DFT results

Q: What does DFT-LDA give for Ti4MgSiC2 (space group P-6m2, No. 187)?
A: The theoretical band gap is 0.00 eV.

Task: estimate the MS-PBEl result for Cd2Al2Te4Se (space group P-3m1).
Answer: average electron effective mass 0.31 m_0

Q: What does r2SCAN meta-GGA give for Zr3W2 (space group I4/mmm) (-0.8% uniaxial strain along [001])?
A: The cell length a is 3.394 Å, the lattice parameter c is 17.14 Å, the theoretical density is 10.79 g/cm^3, the mean nearest-neighbour distance is 2.853 Å, the smallest first-neighbour distance of tungsten is 2.827 Å and the distance from W to its farthest first-shell neighbor is 2.955 Å.

Q: What does r2SCAN meta-GGA give for Au2Ag2Ga (space group C2/c, No. 15)?
A: The formation energy from the elements is -0.08 eV per atom.

Q: What does PBEsol+U+SOC give for Pr2O2S (space group P-3m1, No. 164) (+1% biaxial strain in the (11-20) plane)?
A: The magnetic moment per atom is 0.77 μB/atom.

Task: estimate the r2SCAN meta-GGA result for CmCl3 (space group P63/m, No. 176) (+2.4% shear strain between [11-20] and [1-100]).
Answer: minimum optical phonon frequency ω_min at the Γ point (imaginary modes negative) 63.67 1/cm

Task: estimate the HSE06 hybrid DFT result for Li4CoSn2S7 (space group C2, No. 5) (remark: doubtful).
Answer: average electron effective mass 1.10 m_0

Q: What does GGA-PBEsol give for LuGe3 (space group Cmcm, No. 63)?
A: The minimum optical phonon frequency ω_min at the Γ point (imaginary modes negative) is 60.98 1/cm.

Q: What does r2SCAN+rVV10 give for NbWSe5 (space group P21/m, No. 11)?
A: The smallest first-neighbour distance of tungsten is 2.508 Å and the distance from W to its farthest first-shell neighbor is 2.805 Å.

Task: estimate the MS0 result for Hf2Co2Zn (space group P4/mbm, No. 127).
Answer: D(E) averaged from about 0.2 eV below to about 0.2 eV above E_F 0.875 states/eV per atom

Q: What does optPBE-vdW give for U2Nb (space group I4/mmm, No. 139)?
A: The D(E) averaged from about 0.2 eV below to about 0.2 eV above E_F is 2.444 states/eV per atom and the ⟨v_F⟩ is 1.943 10⁵ m/s.

Q: What does GGA-PBEsol give for ScTi3N4 (space group P63/mmc, No. 194) (remark: without LO-TO splitting)?
A: The highest phonon wavenumber at q = 0 (without LO–TO splitting) is 635 1/cm.

Q: What does r2SCAN meta-GGA give for Ti3Si5C8 (space group P3m1) (+2% biaxial strain in the (11-20) plane)?
A: The volume per atom is 11.7 Å³ per atom.

Q: What does MACE-MPA-0 (machine-learned potential) give for Mn5Ni7 (space group Cmmm, No. 65)?
A: The formation energy from the elements is -0.03 eV per atom.

Q: What does r2SCAN meta-GGA give for Hf2GaC (space group R3m) (at 4 GPa)?
A: The relative change in volume ΔV/V_0 is -2.564 %.

Task: estimate the GGA-PBEsol result for BaNi2Si (space group P63/mmc, No. 194).
Answer: D(E) averaged from about 0.2 eV below to about 0.2 eV above E_F 0.759 states/eV per atom, Hill shear modulus 29.80 GPa, isotropic Young's modulus in the Voigt–Reuss–Hill (VRH) scheme 79.55 GPa, elastic stiffness coefficient c11 170.6 GPa, elastic stiffness coefficient c12 65.98 GPa and elastic stiffness coefficient c13 36.83 GPa

Task: estimate the r2SCAN meta-GGA result for MoPt5Cu4 (space group P4/mmm, No. 123) (-1% biaxial strain in the (001) plane).
Answer: D(E) averaged from about 0.2 eV below to about 0.2 eV above E_F 0.689 states/eV per atom, E(ε) − E(0) 2.159 meV atom⁻¹ and mean in-plane normal stress in the tension-positive convention -2.526 GPa

Task: estimate the HSE12s result for FePdAl2 (space group P4/mmm, No. 123).
Answer: minimum optical phonon frequency ω_min at the Γ point (imaginary modes negative) 152.5 1/cm

Task: estimate the r2SCAN meta-GGA result for VRe8 (space group I4/mmm).
Answer: D(E) averaged from about 0.2 eV below to about 0.2 eV above E_F 0.892 states/eV per atom

Q: What does r2SCAN meta-GGA give for Pb4GeTe5 (space group I4)?
A: The theoretical minimum direct energy gap is 1.165 eV.

Q: What does GGA-PBEsol give for V5S8 (space group C2/m, No. 12) (+1.5% biaxial strain in the (100) plane)?
A: The magnetic moment per atom is 0.12 μB/atom.

Q: What does r2SCAN+D3(BJ) give for C4H10Br2CuN10 (space group P-1, No. 2)?
A: The cell length a is 5.169 Å, the b-axis length is 6.413 Å, the lattice parameter c is 9.028 Å, the theoretical density is 2.436 g/cm^3 and the mean nearest-neighbour distance is 1.291 Å.
When C4H10Br2CuN10 (P-1) is measured, a = 5.222, b = 6.508, c = 9.117 Å (295 K, X-ray powder diffraction, on the paper's own axes).

Q: What does GGA-PBEsol give for RbNaPb2Sb2 (space group P3m1) (remark: doubtful: the gap is so narrow that the bands may be crossed or inverted)?
A: The theoretical band gap is 0.03 eV.

Q: What does r2SCAN meta-GGA give for BaSc2Te4O12 (space group P-1, No. 2) (-3.6% uniaxial strain along [100])?
A: The lowest photon energy hν with α ≥ 10 μm⁻¹ is 4.294 eV, the optical reflectivity at a wavelength of 589 nm is 11.74 %, the index of refraction at 589 nm is 2.042, the optical extinction coefficient at a wavelength of 589 nm is 0.000, the index of refraction at 193 nm is 2.269 and the optical extinction coefficient at a wavelength of 193 nm is 1.245.

Task: estimate the DFT-LDA result for Y4AlS3 (space group I4/mmm, No. 139).
Answer: D(E) averaged from about 0.2 eV below to about 0.2 eV above E_F 0.298 states/eV per atom

Q: What does HSE06 hybrid DFT give for In2Ga2BAs5 (space group C2)?
A: The ΔE vs. I-4m2 order is -0.649 meV atom⁻¹.

Task: estimate the rev-vdW-DF2 result for Ge3Sn2C3 (space group P-6m2).
Answer: formation energy from the elements 1.70 eV per atom

Task: estimate the GGA-PBEsol result for D019 Fe3Ge (-2.4% biaxial strain in the (0001) plane).
Answer: cell length a 4.936 Å, lattice parameter c 4.211 Å, theoretical density 8.974 g/cm^3, mean nearest-neighbour distance 2.432 Å, smallest first-neighbour distance of germanium 2.468 Å and distance from Ge to its farthest first-shell neighbor 2.558 Å
As measured, unstrained Fe3Ge (P63/mmc) has a = 5.169, c = 4.222 Å (diffraction).

Q: What does PET-OMat-S (machine-learned potential) give for La2WO6 (space group C2/m)?
A: The Hill shear modulus is 46.34 GPa, the isotropic Young's modulus in the Voigt–Reuss–Hill (VRH) scheme is 121.7 GPa, the Voigt-Reuss-Hill Poisson ratio ν_VRH is 0.313, the longitudinal sound velocity v_l (polycrystalline) is 4.990 km s⁻¹, the shear sound speed (polycrystalline) is 2.603 km s⁻¹ and the Θ_D (elastic) is 351.2 K.

Task: estimate the r2SCAN meta-GGA result for Mn4AuSn5 (space group P4/mmm, No. 123).
Answer: spin polarization near E_F -27.93 % and maximum atom-resolved spin moment 3.520 Bohr magnetons

Q: What does GGA-PBEsol give for AlGaS2Te (space group Pmm2, No. 25) (remark: doubtful)?
A: The average electron effective mass is 0.46 m_0.

Task: estimate the PET-OMAD-S (machine-learned potential) result for Ag2CdSiSeTe3 (space group Aem2, No. 39) (Cm order with 42% unlike pairs).
Answer: K_0 47 GPa